Experimentally, unstrained TiSi2 (Fddd) has a volume of 14.14 Å³/atom (diffraction). Calculations on C54 titanium disilicide ((100) in-plane biaxial strain of -1.6%) with DFT-r2SCAN yield a volume of 13.6 Å³/atom.

With DFT (LDA), we obtain for ordered Mg0.8Zn0.2O in No. 166 a volume of 9.3 Å³/atom.

Experimentally, unstrained GeS2 (I-42d) has a volume of 22.88 Å³/atom (diffraction). Calculations on germanium(IV) sulfide in No. 122 (+1.2% strain applied along the [110] axis) with DFT-PBEsol yield a volume of 23.6 Å³/atom.

Calculations on Ba3Sc2Cu2O5Te2 in I4/mmm with DFT-r2SCAN yield a volume of 18.6 Å³/atom.